DFT results

r²SCAN-L predicts that Pt₂B (P6₃/mmc) has a net spin moment of 0.00 μB/atom.
MS2 predicts that 1T-chromium ditelluride has a net spin moment of 0.85 μB/atom. In the lab, CrTe2 (P-3m1) shows a saturation moment per atom of 0.5667 μB.
revPBE gives BaFe12O19 (P63/mmc) a net spin moment of 0.62 μB/atom. In experiments on it, the saturation moment per atom is 0.625 μB (M-type hexaferrite, low temperature).
PBE+D3 predicts that NaCeP₂Se₆ (P2₁/c) has a net spin moment of 0.10 μB/atom.
PBE0 predicts that MnGa₄ (Im3̄m) has a net spin moment of 0.02 μB/atom.
SCAN gives Ce₃Ga₃Ge₂O₁₀S₃ (P6̄2c) (remark: in its own antiferromagnetic order) a net spin moment of 0.00 μB/atom.
revTPSS predicts that FeSO₄ (ferrous sulfate) (Pnma) (remark: in its own antiferromagnetic order) has a net spin moment of 0.00 μB/atom.
revTPSS gives B2 TiCo (Pm-3m) a net spin moment of 0.45 μB/atom.
HSEsol gives Th3P4-type Nd₃Te₄ (remark: 4f moments left out) a net spin moment of 0.00 μB/atom.
RPBE gives α-potassium ytterbium tungstate a net spin moment of 0.08 μB/atom.
LDA gives A15 niobium-germanium a net spin moment of 0.00 μB/atom.
HSE06+D3 predicts that Gd-211 (Gd211) (remark: in its own antiferromagnetic order) has a net spin moment of 0.00 μB/atom.
r²SCAN+D4 predicts that hexagonal Mn₃Ge has a net spin moment of 0.65 μB/atom. As measured, Mn3Ge (D0_22, I4/mmm) has a saturation moment per atom of 0.23 μB (298 K, composition Mn3.4Ge).
revPBE+D3 gives BaNd2CuO5 (P4/mbm) (remark: 4f moments left out) a net spin moment of 0.11 μB/atom.
RPBE predicts that Ba2GdNbO6 (I4/m) has a net spin moment of 0.70 μB/atom.
r²SCANh gives monazite-type cerium phosphate a net spin moment of 0.17 μB/atom.
r²SCAN-L gives B2 RuGa (Pm-3m) a net spin moment of 0.00 μB/atom.
SCAN gives BaMnF₄ (barium manganese fluoride) (Cmc2₁) (remark: in its own antiferromagnetic order) a net spin moment of 0.00 μB/atom.
r²SCAN+D3 predicts that TaCl3 (C2/m) has a net spin moment of 0.00 μB/atom.
vdW-DF2 gives Co2VGa (Fm-3m) a net spin moment of 0.50 μB/atom. When it is measured, the saturation moment per atom is 0.48 μB.
BLYP gives ScRh₃ (Pm3̄m) a net spin moment of 0.00 μB/atom.
HSEsol gives orthoferrite ytterbium ferrite (Pnma) (remark: in its own antiferromagnetic order) a net spin moment of 0.00 μB/atom. As measured, YbFeO3 (Pnma) has a saturation moment per atom of 0.009 μB (orthoferrite, in a saturating field, weak ferromagnetic moment of canted antiferromagnet).
rev-vdW-DF2 gives SrFe2As2 (I4/mmm) (remark: in its own antiferromagnetic order) a net spin moment of 0.00 μB/atom.
BEEF-vdW predicts that Ba₄Ru₃O₁₀ (Cmce) (remark: in its own antiferromagnetic order) has a net spin moment of 0.00 μB/atom.
BLYP predicts that Sr₂CuO₂Br₂ (I4/mmm) (remark: it relaxed far from the starting structure) has a net spin moment of 0.00 μB/atom.
MS2 gives millerite (nickel(II) sulfide) (remark: in its own antiferromagnetic order) a net spin moment of 0.00 μB/atom.
optB86b-vdW gives 1T-TiTe2 (P-3m1) a net spin moment of 0.00 μB/atom.
B3LYP predicts that gamma titanium aluminide (remark: in its own antiferromagnetic order) has a net spin moment of 0.00 μB/atom.
SCAN gives Zr₃Al (Pm3̄m) a net spin moment of 0.00 μB/atom.
rVV10 predicts that rock-salt ytterbium phosphide has a net spin moment of 0.00 μB/atom.
HSEsol predicts that T′-phase neodymium cuprate (remark: in its own antiferromagnetic order; 4f moments left out) has a net spin moment of 0.00 μB/atom.
rev-vdW-DF2 predicts that helvite (Be₃Mn₄Si₃O₁₂S) (remark: in its own antiferromagnetic order) has a net spin moment of 0.00 μB/atom.